Computed values

Task: estimate the DFT-r2SCAN result for antiperovskite Fe3GaN (space group Pm-3m) (spins ferromagnetic).
Answer: net magnetization 1.2 μ_B/atom

In the lab, InSb (F-43m) shows a volume of 33.98 Å³/atom (diffraction).
Task: estimate the DFT-PBE result for wurtzite indium antimonide (space group P63mc, No. 186).
Answer: volume 37 Å³/atom

Q: What does DFT-PBEsol give for YAlO3 (space group R32)?
A: The computed minimum direct band gap is 4.619 eV.

Task: estimate the DFT-PBEsol result for Ga5P4As (space group R3m, No. 160) (+0.8% strain applied along the [1-100] axis).
Answer: length of lattice vector a 3.898 Å, c-axis lattice parameter 47.41 Å, D_calc 4.395 g cm⁻³, mean nearest-neighbour distance 2.363 Å, minimum first-shell distance around Ga 2.352 Å and first-shell Ga bond distance (max.) 2.444 Å

Task: estimate the DFT-PBEsol result for InScN2 (space group Pna21, No. 33) (+2.4% strain applied along the [100] axis).
Answer: volume 15 Å³/atom

Task: estimate the PET-OMat-S (machine-learned potential) result for LuPd2 (space group I4/mmm, No. 139) (remark: without LO-TO splitting).
Answer: highest-frequency Γ mode without LO–TO splitting 145 1/cm

Q: What does DFT-PBEsol give for HfGe2Si3N8 (space group Pm, No. 6) (+1.6% biaxial strain in (100), no Poisson relaxation)?
A: The energy difference ΔE with respect to the unstrained lattice is 7.449 meV atom⁻¹ and the average in-plane stress (tensile positive) is 6.063 GPa.

Q: What does DFT-PBEsol give for Fe2Ni2O (space group Cmmm, No. 65) (+1.5% [001] uniaxial strain, lateral dimensions fixed)?
A: The electronic density of states near the Fermi level (within about 0.2 eV) is 0.711 states/eV per atom, the spin polarization near the Fermi level is -57.40 %, the maximum atom-resolved spin moment is 2.926 Bohr magnetons, the energy difference ΔE with respect to the unstrained lattice is 1.624 meV atom⁻¹ and the uniaxial stress (tension positive) is 4.175 GPa.